With r2SCAN, we obtain for the (010) surface of Ba3LaO4 (space group C2/m) (7.5 Å film) a calculated band-gap energy of 0.00 eV.

Calculations on a neutral Rb interstitial in Cs2RbFeF6 (space group Fm-3m) (30-atom cell) with r²SCAN+rVV10 yield a total spin moment m_s of the cell of 14 μ_B and a maximum spin magnetic moment on a single atom of 4.109 μ_B.

Calculations on Sn2Cd2S2TeSe (space group Pmm2) with r2SCAN yield a mean atomic volume of 25.3 Å³/atom.

With HSE12s, we obtain for the (001) Hf₂MgS₄ surface (space group #12) (16.4 Å slab) a work function φ of 5.13 eV.

Calculations on the (110) surface of RuH (space group Fm-3m) (7.0 Å film) with OFR2 (remark: doubtful: it includes the strain energy of another functional's geometry) yield a surface energy per unit area of 2.50 J/m².

Calculations on Al₆Ni₃Ti (space group #38) with PBEsol yield a mean atomic volume of 13.5 Å³/atom.

With r²SCAN+rVV10, we obtain for a substitutional chlorine atom (site 2 of 2) in graphite (carbon) (space group #194) (Cl doping level: 1.56%) (remark: doubtful: the cell's symmetry or starting geometry may have kept it from a lower structure) a unit cell dimension a of 2.473 Å, a c-axis length of 6.667 Å, an average distance from the dopant site to its 3 nearest neighbors of 1.707 Å and a volume change per atom of 1.384 %.

With HISS, we obtain for a neutral silver vacancy in Cu₂AgPd₃ (space group #123) (24 atoms/cell) (remark: doubtful) a near-Fermi-level density of states (DOS, window half-width ≈ 0.4 eV) of 0.310 states/eV per atom.

With r2SCAN, we obtain for a neutral Ti-on-Si antisite in TiPtSi (space group P63mc) (36-atom cell) an average outward relaxation of the first-neighbor shell around the defect of 0.043 Å and a greatest distance moved by any host atom of 0.084 Å.

With LDA, we obtain for the (10-10) surface of hcp Ba (space group P63/mmc) (3.8 Å film) a calculated band-gap energy of 0.00 eV. As measured, bulk Ba (Im-3m) has a band gap of 0 eV (a metal, no gap).

With sX-LDA, we obtain for Hg₂SnCs₂Te₄ (space group #12) a calculated band-gap energy of 0.64 eV.

Calculations on GaAl₂CuNiIr (space group #107) with r2SCAN yield a formation energy from the elements of -0.52 eV/atom.

With r2SCAN, we obtain for antimony at the selenium position (next to 4 Hg) in ordered Mg₀.₂₅Hg₀.₇₅Se₀.₅Te₀.₅ (space group #25) (1 in every 8 substituted) a unit cell dimension a of 4.504 Å, a unit-cell parameter b of 4.475 Å, a c-axis length of 12.71 Å, an average distance from the dopant site to its 4 nearest neighbors of 2.721 Å and a volume change per atom of 0.865 %.

Calculations on Ca5InGa2 (space group I4/mcm) with PBEsol yield a bulk modulus B_0 of 32 GPa.

Calculations on ZnTi₃N (space group #194) with PBEsol yield a calculated band-gap energy of 0.00 eV.

With r²SCAN+SOC, we obtain for tin at the germanium position in Au₆MgGe (space group #123) (1 in every 4 substituted) a substitution energy of -0.58 eV.